| compound | space group | case | observed | method | remark | volume [Å³/atom] |
|---|---|---|---|---|---|---|
| Cu2Si | Fm-3m | - | - | r²SCAN | - | 13.7 |
| wolframite-type MgWO$_{4}$ | P2/c, #13 | (001) plane strained biaxially by +0.8% | unstrained MgWO4 (P2/c): volume = 11.00 Å³/atom (diffraction) | r2SCAN+rVV10 | - | 10.9 |
| orthorhombic Ag$_{2}$CuSnS$_{4}$ | Fmm2, #42 | - | - | BEEF-vdW | - | 23.3 |
| monoclinic Cu$_{2}$GeS$_{3}$ | - | (001) plane strained biaxially by +1.5% | - | PBEsol | - | 18.3 |
| ordered SnS0.25Se0.25Te0.5 | R3m, #160 | at 3 GPa | - | SevenNet-l3i5 (machine-learned potential) | - | 27.6 |
| AgZn2 | P-3m1 | - | - | PBEsol | - | 15.0 |
| monoclinic Sn$_{2}$S$_{2}$SeTe | Pm, #6 | - | - | r2SCAN+D3(BJ) | - | 26.2 |
| Fe2TaGe | Fm-3m | - | - | r²SCAN | - | 12.8 |
| orthorhombic Sc$_{2}$HfZrTi$_{4}$Sb$_{4}$ | Amm2, #38 | - | - | rev-vdW-DF2 | - | 20.4 |
| ZrSe | P63mc | - | - | r²SCAN | - | 24.2 |
| rhombohedral Ba$_{3}$PtAu$_{2}$Sb$_{3}$ | R32, #155 | - | - | SCAN+rVV10 | - | 30.0 |
| tetragonal CaZnSSe | P$\bar{4}$m2, #115 | - | - | PET-OMat-S (machine-learned potential) | - | 27.3 |
| Sr2H2BrI | P4mm | - | - | HSE06 | - | 24.7 |
| monoclinic Rb$_{2}$HOCl | P2$_{1}$/m, #11 | - | - | MACE-MPA-0 (machine-learned potential) | - | 25.5 |
| double perovskite Ba$_{2}$ScSbO$_{6}$ | - | (001) plane strained biaxially by +0.75% | - | SCAN | - | 14.0 |
| rhombohedral ordered ZnSe$_{0.25}$Te$_{0.75}$ | R3m, #160 | - | - | PET-OMAD-S (machine-learned potential) | - | 26.6 |
| defect stannite ZnGa$_{2}$Se$_{4}$ | - | - | - | HSE06 | - | 24.3 |
| Pb2AlTaO6 | Fm-3m | - | - | revTPSS | - | 12.1 |
| monoclinic LiAg$_{2}$NbSe$_{3}$S | Cm, #8 | - | - | PBE0 | - | 30.0 |
| In5As4Sb | I-4 | - | - | GFN1-xTB (tight binding) | - | 29.3 |
| cubic FrCsPb$_{2}$F$_{6}$ | Fm$\bar{3}$m, #225 | (111) plane strained biaxially by -0.8% | - | r²SCAN | - | 22.6 |
| tetragonal PdNiCuIn | I$\bar{4}$m2, #119 | - | - | optB88-vdW | - | 14.7 |
| rhombohedral AuBr$_{3}$ | R$\bar{3}$m, #166 | - | AuBr3 (P21/c): volume = 30.66 Å³/atom (diffraction) | vdW-DF3-opt2 | - | 29.8 |
| LiVCoAl | F-43m | +2.4% biaxial strain in the (001) plane | - | PBEsol | - | 12.0 |
| Sc3AlN4 | Pm-3m | at 10 GPa | - | SOGGA11 | - | 10.3 |
| monoclinic ZnTiF$_{6}$ | C2/m, #12 | - | - | LDA | - | 12.8 |
| tetragonal ZrTiGe | P4/nmm, #129 | - | - | MACE-MPA-0 (machine-learned potential) | - | 18.1 |
| rhombohedral KInC$_{2}$O$_{6}$ | R$\bar{3}$, #148 | (0001) plane strained biaxially by -0.8% | - | HSE06 | - | 13.3 |
| hexagonal ordered Si$_{0.5}$Ge$_{0.5}$ | P$\bar{6}$m2, #187 | - | - | PBEsol | - | 21.2 |
| NaSbSe2 | R-3m | -0.75% biaxial strain in the (11-20) plane | - | PBEsol+D3(BJ) | - | 24.3 |
| rhombohedral PbReF$_{6}$ | R$\bar{3}$, #148 | - | - | r²SCAN | doubtful: it relaxed to a cell whose proportions differ from the given one's by over 8% | 16.6 |
| tetragonal Ca$_{2}$CuN$_{2}$ | I4/mmm, #139 | - | - | PET-MAD-S 1.6 (machine-learned potential) | - | 15.4 |